When BiAlPt2ZrHf in I-4, #82 (uniaxially strained by -2% along [001]) is calculated with GGA-PBEsol, the hole mass (harmonic mean over directions) is 0.698 m_e, the energy relative to the unstrained cell is 3.905 meV/atom and the uniaxial stress, positive in tension is -3.006 GPa. We ran PBEsol+SOC on CsCl-type uranium antimonide and found that its density of states within about 0.2 eV of the Fermi level is 2.479 states/eV per atom, its largest spin moment on one atom is 2.208 μB and its largest orbital moment on one atom, in size is 2.101 μB. Experiment gives USb (Fm-3m) an ordered moment of 2.8 μB (for U).